Relaxed structures from a DFT study of GaP (F-43m) with Si on 6.25% of the P sites (1.5×10²¹ cm⁻³); periodic array of neutral dopants, at the undoped r2SCAN lattice

They can include metastable forms, forms that only their symmetry keeps from distorting, and reference structures, such as a clean host or a free molecule. Many lattices were held, and may come from another functional.

A doped cell (Ga16SiP15), relaxed in r2SCAN on the undoped crystal's lattice:
{"group": "I-43m", "cell": {"a": 10.904}, "sites": [["Ga", "8c", 0.1252, 0.1252, 0.8748], ["Ga", "24g", 0.1242, 0.1242, 0.3742], ["P", "6b", 0, 0, 0.5], ["P", "24g", 0.0009, 0.2509, 0.7491], ["Si", "2a", 0, 0, 0]]}
